Simulation summary

Calculations on CuGaSnSe4 (Imma) with r2SCAN yield a calculated density of 5.944 g cm⁻³, a mean nearest-neighbour (NN) spacing of 2.490 Å, a lattice parameter a of 7.598 Å, a b-axis lattice constant of 7.696 Å, a lattice constant c of 10.85 Å and an average Ga-site bond length (6 nearest neighbors) of 2.621 Å. Measurements on CuGaSnSe4 (tetragonal) find a density of 5.42 g/cm³ (calculated from X-ray cell).
Calculations on BiTeF (No. 186) with r2SCAN+D3(BJ) yield an elastic stiffness coefficient c13 of 20.24 GPa, an elastic stiffness coefficient c33 of 36.75 GPa, an elastic stiffness coefficient c44 of 3.20 GPa and a ν_H of 0.361.
Calculations on SrSiO3 (Pm-3m) (-0.5% biaxial strain in the (001) plane) with HSE06 yield a mean atomic volume of 9.7 Å^3/atom. As measured, unstrained SrSiO3 (C2/c) has a volume of 14.87 Å³/atom (293 K, diffraction).
With BEEF-vdW, we obtain for Hg2PbBi5 (Cm) an electronic density of states near the Fermi level (within about 0.2 eV) of 0.490 states/eV per atom.